First-principles data

Crystal  Symmetry  Case  Functional  Remark  Result  lab value
Mg3GeSi4N8  C2  neutral point defect V_Si (site 2 of 3), 32-atom simulation cell  WC  doubtful  calculated maximum gap around the Fermi energy 0.315 eV  -
MnNiP  P4/nmm  (001) surface plane, slab thickness = 11.6 Å  r²SCAN  -  average nearest-neighbor distance ⟨dNN⟩ 2.366 angstrom; extent of the slab's atomic coordinates along the surface normal 9.614 angstrom; minimum atomic pair distance r_min 2.289 angstrom  -
NbWMo3  I4mm  (100) surface plane, slab thickness = 7.9 Å  r2SCAN+SOC  doubtful: it includes the strain energy of another functional's geometry  γ_surf 3.61 J/m²  -
YSc2Cu  -  (110) film, about 8 Å thick (on the ordered crystal's own axes), with Hf for the outermost Sc  HSE  -  mean density of states in a window of roughly ±0.2 eV centred on EF 0.440 states/eV per atom; spin polarisation in the vicinity of the Fermi level -40.57 %; maximum spin magnetic moment on a single atom 0.366 μ_B  -
V3Se4  C2/m  -  PET-OMat-S (machine-learned potential)  not the ground state  V/N 18.0 Å³ per atom  volume = 18.24 Å³/atom (diffraction)
HfZrS4  C2/m  sheet, 2 layers  rVV10  -  calculated bandgap energy 1.16 eV  -
PdNi6  R-3m  (11-20) surface plane, slab thickness = 3.8 Å  GGA-PBEsol  -  γ_surf 2.42 J/m²  -
CaGe2O5  Pbam  -  r2SCAN+D3(BJ)  -  ΔHf -2.34 eV/atom  -
MoCo2  Cmcm  (001) surface plane, slab thickness = 6.1 Å  GGA-PBEsol  -  magnetic moment per atom 0.31 μB per atom  -
Sc2InN3  Pmmn  (001) surface plane, slab thickness = 9.6 Å  PET-OMAD-S (machine-learned potential)  -  γ_surf 1.91 J/m²  -
GdTe3  -  point defect I_Te (6-fold site) in a sheet, substitution level 1/24  GGA-PBEsol  -  mean density of states in a window of roughly ±0.4 eV centred on EF 0.364 states/eV per atom; total spin magnetic moment of the cell 55.57 μ_B; maximum spin magnetic moment on a single atom 6.971 μ_B  -
Sr3RuC4  C2/m  (010) surface plane, slab thickness = 7.5 Å  HSE  -  workfunction 2.38 eV  -
AtCl3  Cmc21  point defect O_Cl (site 3 of 3), substitution level 1/24  HSE06+D3(BJ)  -  calculated HOMO-LUMO energy gap ΔEHL 1.127 eV; total spin magnetic moment of the cell 1 μ_B; maximum spin magnetic moment on a single atom 0.443 μ_B  -
CaYSe2F  P4/nmm  -  r2SCAN+D3(BJ)-ATM  -  ΔHf -2.78 eV/atom  -
alpha-GeS  -  freestanding sheet, 4 ML  MS2  -  EA 3.60 eV  GeS (Pnma): electron affinity = 4.11 eV (photoemission ionisation energy minus band gap)
Rh3CoNi3Al7  P1  neutral point defect Co_Ni (next to 8 Al, 2 Co and 4 Rh), 28-atom simulation cell  r2SCAN+rVV10  -  mean density of states in a window of roughly ±0.4 eV centred on EF 0.449 states/eV per atom  -
ordered Sc0.25In0.375Ga0.375N  Cm  neutral point defect V_N (site 6 of 8), 32-atom simulation cell  GGA-PBEsol  doubtful  total spin magnetic moment of the cell 0.086 μ_B; maximum spin magnetic moment on a single atom 0.006 μ_B  -
Ca2Cu3InGa4  P-4m2  point defect Pb_In, substitution level 1/4  HSE  -  substitutional energy 0.41 eV  -
Ca2Cu7Al3  P2/m  neutral point defect V_Ca, 24-atom simulation cell  r2SCAN-L  -  mean density of states in a window of roughly ±0.4 eV centred on EF 0.436 states/eV per atom  -
Fe3GeTe2  P63/mmc  freestanding sheet, 2 ML  PBEsol+DMFT  -  largest paramagnetic-state d-shell local moment at long times 1.886 μ_B; max. d-shell μ_inst 2.384 μ_B; m*/m_band 3.440  -
Sr2MgAg3Bi4  C222  point defect Ca_Sr, substitution level 1/6  GGA-PBEsol  -  cell parameter a 6.750 angstrom; b-axis lattice constant 6.765 angstrom; c 12.23 angstrom; average of the 16 shortest interatomic distances from the doping site 3.759 angstrom; atomic volume change ΔΩ/Ω0 -0.411 %  -
Cs4AgI3  Cmmm  point defect Te_I (site 2 of 2), substitution level 1/12  r²SCAN  -  substitutional energy 2.50 eV  -
Fe5CoPdPt3  Pmm2  -  r2SCAN+rVV10  -  mean density of states in a window of roughly ±0.4 eV centred on EF 0.683 states/eV per atom; spin polarisation in the vicinity of the Fermi level -65.16 %; maximum spin magnetic moment on a single atom 3.328 μ_B  -
TaMo  C2/m  (100) surface plane, slab thickness = 15.9 Å  DFT-LDA  doubtful: it includes the strain energy of another functional's geometry  γ_surf 3.26 J/m²  -